First-principles data

compound, symmetry, case, experiment, method, remark, result
Mo₃Ta, Immm, -, -, MVS, -, density of states within about 0.2 eV of the Fermi level 0.431 states/eV per atom; mean Fermi velocity 7.476 10⁵ m/s
WTaGe₂Si₂, Cmmm, -, -, DFT-PBEsol, -, resistivity at 300 K 13.2 μΩ cm
KNO₃, R32, -, -, vdW-DF-cx, without LO-TO splitting, top optical phonon 1331 cm⁻¹
SrMgZn5, I-4m2, on the lattice of SrMgAu5, -, OFR2, -, calculated band gap 0.00 eV
GaAl4N2As3, I-4m2, -, -, WC, doubtful: it includes the strain energy of another functional's geometry, energy of formation -0.57 eV per atom
SnAgF₃, P1, -, -, DFT-PBEsol, -, shear modulus (Hill average) 8.64 GPa; Young's modulus (Hill average) 23.90 GPa; Poisson's ratio (Hill average) 0.382; longitudinal speed of sound in a polycrystal 2.735 km/s; transverse speed of sound in a polycrystal 1.193 km/s
CdB2SiO6, R-3, -, -, DFT-HSE06, -, calculated band gap 6.16 eV
Ca₃Sr₂BaAs₆, R32, -, -, DFT (LDA), -, volume 27.7 Å³ per atom
B1 ZnO, -, uniaxial [111] strain of -1%, unstrained ZnO (P63mc): band gap 3.37 eV (300 K), HISS, -, calculated band gap 3.83 eV
Ru₂MnTi, P4/mmm, -, -, optB88-vdW+SOC, -, "density of states within about 0.2 eV of the Fermi level 0.552 states/eV per atom; largest spin moment on one atom 3.028 μB; largest orbital moment on one atom, in size 0.041 μB"
SrCd2O3, Immm, on the lattice of SrZn2O3, -, r²SCAN+D4, -, calculated band gap 0.51 eV
Mn₂ZrO₆, P3̄1m, under 7.5 GPa pressure, -, DFT-PBEsol, not the ground state, largest spin moment on one atom 2.466 μB
AlGa₃N₂Sb₂, Cm, -, -, DFT-PBEsol, without LO-TO splitting, top optical phonon 887 cm⁻¹
C, R3̄m, under +3.6% shear between [11̄00] and [0001], "unstrained C (diamond, Fd-3m): band gap 5.45 eV (298 K)", r²SCAN+rVV10, -, calculated band gap 0.00 eV
Li3PO4, P-43m, -, "Li3PO4 (Pmn21): formation enthalpy -2096 kJ/mol (powder, 298.15 K, evaluated thermochemical data)", DFT-PBEsol, -, energy of formation -2.32 eV per atom
In4PSb3, Amm2, on the lattice of Ga4PSb3, -, DFT-r2SCAN, -, mean distance to the nearest neighbour 2.548 Å; mean distance from the In site to its 4 nearest neighbours 2.609 Å
RhHf, Pmma, -, RhHf (Pm-3m): volume 16.80 Å³/atom (diffraction), DFT-PBEsol, -, volume 16.9 Å³ per atom
CaZnSn, P63mc, at 1.5 GPa, -, DFT-r2SCAN, without LO-TO splitting, top optical phonon 232 cm⁻¹
weberite-type TaLa₃O₇, Cmcm, -, -, PET-OMat-S (machine-learned potential), -, volume 15.2 Å³ per atom
half-Heusler BiCoZr, -, "+2% strain along the [110] axis, no transverse cell relaxation", -, DFT-HSE06, -, calculated smallest direct gap 2.264 eV
Al₅Sb₃Te₃, Pmm2, -, -, DFT-HSE06, -, calculated band gap 1.49 eV
ZnLiPd₄Ca₄, C2/m, -, -, PET-OMat-S (machine-learned potential), -, bulk modulus 51 GPa
AlKSe₂, I4̄2d, -, -, DFT-r2SCAN, -, density 3.242 g/cm³; mean distance to the nearest neighbour 2.611 Å; lattice constant a 7.214 Å; lattice constant c 8.819 Å; mean distance from Al to its 4 nearest neighbours 2.396 Å
Mo2PtRh, Pmm2, -, -, BEEF-vdW, -, volume 15.2 Å³ per atom